Computed values

When w-aluminium nitride is calculated with HSE06+D3(BJ)-ATM, the theoretical band gap is 5.40 eV. As measured, it has a band gap of 6.2 eV (adamantine, 300 K).

When AgGa3Sm (space group I-4m2, #119) (in the unit cell of SmCuGa3) is calculated with DFT-r2SCAN, the theoretical band gap is 0.00 eV.

We ran PBE+D3(BJ) on S2Se2SnTi (space group P-6m2, #187) (P = 6 GPa) and found that its theoretical band gap is 0.00 eV.

We ran HSE06@PBE on AlGaInP3 (space group P3m1, #156) and found that its theoretical band gap is 1.94 eV.

We ran DFT-HSE06 on Al3B3N5P (space group P3m1) (at 2 GPa) and found that its theoretical band gap is 0.00 eV.

We ran HSE06@PBE on GaIn3SSe3 (space group P3m1, #156) ((0001) biaxial strain, ε = -1.5%) and found that its theoretical band gap is 1.43 eV.

We ran DFT-HSE06 on CdCu2O4Sn (space group P-3m1, #164) (P = 5 GPa) and found that its theoretical band gap is 0.00 eV.

When FeB-type titanium monosilicide (space group Pnma, #62) ((001) biaxial strain, ε = +1%) is calculated with DFT-r2SCAN, the theoretical band gap is 0.00 eV. In experiments on unstrained TiSi (Pnma), the band gap is 0 eV (metallic, no gap).

We ran DFT-PBEsol on PtCdIn8 (space group C222) and found that its theoretical band gap is 0.00 eV.

When BNi4Y (space group P6/mmm, #191) (+3% strain along [11-20], no Poisson relaxation) is calculated with DFT-r2SCAN, the theoretical band gap is 0.00 eV. Experimentally, unstrained BNi4Y (P6/mmm) has a band gap of 0 eV (a metal, no gap).

We ran DFT-HSE06 on MgSnSSe (space group R3m) (on the lattice of MgPbSSe) and found that its theoretical band gap is 0.95 eV.

When a sheet of HfS2 (+1% uniaxial strain along a shortest lattice vector) is calculated with GLLB-SC, the theoretical band gap is 2.32 eV.